β-WB (space group Cmcm), +1.2% uniaxial strain along [010] by PET-OMat-S (machine-learned potential) -> volume 10.5 Å³ per atom; vs observed: unstrained WB (I41/amd): volume 10.27 Å³/atom (diffraction)